* Zr4C2O (space group P-1), B substitutional on C, 1/10 substitution: DFT (PBEsol) density of states within about 0.4 eV of the Fermi level 0.332 states/eV per atom
* GeO (space group Imm2), freestanding sheet, 4 layers thick: r2SCAN+rVV10 cleavage energy 0.13 J/m²
* Nb8V (space group C2/m): SevenNet-l3i5 (machine-learned potential) volume 17.9 Å³ per atom
* Mg4ScRh5 (space group P4/mmm), (110) surface, 8.8 Å film: hybrid DFT (HSE06) (remark: doubtful: it includes the strain energy of another functional's geometry) surface energy 1.70 J/m²
* Zr3V2C5 (space group C2/m): hybrid DFT (HSE06) density of states within about 0.4 eV of the Fermi level 0.281 states/eV per atom
* ScZr5Rh6 (space group Cmmm), (0 1 0) facet, 13.8 Å thick film: r2SCAN+SOC density of states within about 0.2 eV of the Fermi level 0.610 states/eV per atom
* NbCoCuIn (space group F-43m), (1 1 0) facet, 4.3 Å thick film: MACE-MPA-0 (machine-learned potential) surface energy 1.22 J/m²
* SrTeO4 (space group I41/a), neutral Te monovacancy, calculated in a cell of 24 atoms: hybrid DFT (HSE06) mean outward shift of the defect site's first shell of neighbours -0.501 Å, largest shift of a host atom 0.756 Å
* K2NaGaH6 (space group Fm-3m): HSE12s theoretical band gap 2.07 eV
* Ca3AgIn2 (space group P4/mmm), (1 1 0) facet, 13.1 Å thick film: DFT (r2SCAN) (remark: doubtful) density of states within about 0.2 eV of the Fermi level 0.513 states/eV per atom
* TaCo2Al (space group Fm-3m), Zn substitutional on Co, 1/16 substitution: r2SCAN+rVV10 net spin moment of the cell 15.01 μB, largest spin moment on one atom 1.238 μB
* V2Ru (space group P-3m1), (11-20) surface, 8.4 Å film: MACE-MPA-0 (machine-learned potential) surface energy 2.40 J/m²
* KClF2 (space group R-3m), (11-20) facet, 13.0 Å thick film: hybrid DFT (HSE06) theoretical smallest direct gap 5.231 eV
* ScPd7Ga2 (space group I4/mmm): DFT (PBEsol) density of states within about 0.2 eV of the Fermi level 0.193 states/eV per atom, shear modulus (Hill average) 50.99 GPa, Young's modulus (Hill average) 138.2 GPa, elastic constant C11 213.4 GPa, elastic constant C12 128.3 GPa, elastic constant C13 136.4 GPa
* Ca2Au3InGa4 (space group P-4m2): DFT (PBEsol) volume 20.4 Å³ per atom
* K2AgSb (space group Cmcm), Cd substituting for Ag, 1 in 8: r2SCAN0 theoretical widest gap near the Fermi level 1.175 eV, net spin moment of the cell 1 μB, largest spin moment on one atom 0.083 μB
* Sc6Si2Te3Se (space group P-1), neutral Te monovacancy (site 2 of 2), calculated in a cell of 36 atoms: rev-vdW-DF2 density of states within about 0.4 eV of the Fermi level 0.463 states/eV per atom
* GeTiO4 (space group Pmmm): LAK mean electron mass 0.75 electron masses
* ordered Mg0.5Cd0.5Te (space group Cm), (0 1 0) facet, 11.4 Å thick film: hybrid DFT (HSE06) surface energy 0.29 J/m²
* LaTi2Ir2 (space group I4/mmm), neutral Ti self-interstitial, 25-atom cell, μi = μi(pure element): MACE-MPA-0 (machine-learned potential) defect formation energy 1.86 eV
* β-Lu2Si2O7, H substitutional on O (site 3 of 3), 1/28 substitution: MS1 theoretical widest gap near the Fermi level 2.925 eV, theoretical gap between filled and empty levels 1.536 eV [observed: undoped Lu2Si2O7 (C2/m): optical gap = 7.15 eV (10 K, exciton peak in synchrotron VUV luminescence excitation)]
* V4Mo5 (space group I4/mmm): r2SCAN+SOC (remark: doubtful: it includes the strain energy of another functional's geometry) energy of formation -0.13 eV per atom
* InSbGeTe4, Ni substitutional on In in a sheet, 1/4 substitution: hybrid DFT (HSE06) (remark: doubtful) work function 4.92 eV
* IrRh (space group R-3m), Co substitutional on Ir, 1/16 substitution: hybrid DFT (HSE06) density of states within about 0.4 eV of the Fermi level 0.779 states/eV per atom, spin polarisation near the Fermi level -3.63 %, largest spin moment on one atom 2.407 μB